[DFT-PBEsol] ScRu2 (Fd-3m): ν_VRH = 0.397, longitudinal sound speed in the polycrystalline material = 5.596 km/s, aggregate shear-wave velocity VS = 2.317 km/s, θD from the mean sound velocity = 310.6 K
[PET-MAD-S 1.6+D3(BJ) (machine-learned potential)] C6H12Se2 (P-1, #2): V/N = 10 Å³/atom
[rVV10] C2N2S2Se (Pnma), at 1 GPa: me* = 0.72 m_e
[DFT-r2SCAN] beta-Lu2Si2O7, shear strain of +2.25% between the [001] and [010] directions: me* = 0.48 m_e
[DFT-PBEsol] Pd6Ni2AuSn3 (C2/m, #12): DOS within ~0.4 eV of EF = 0.357 states/eV per atom
[MACE-MPA-0+D3(BJ) (machine-learned potential)] GeBr4 (I-42m), at 1.5 GPa: V/N = 32 Å³/atom; vs measured: GeBr4 (P21/c) at ambient pressure: volume 34.68 Å³/atom (93 K, diffraction)
[vdW-DF3-opt2] CsRbAgBi (Amm2) (remark: doubtful: it includes the strain energy of another functional's geometry): relative energy vs. the P21/m polymorph = 8.97 meV/atom
[DFT-PBEsol] Pt7Sb (Fm-3m, #225): DOS within ~0.2 eV of EF = 1.099 states/eV per atom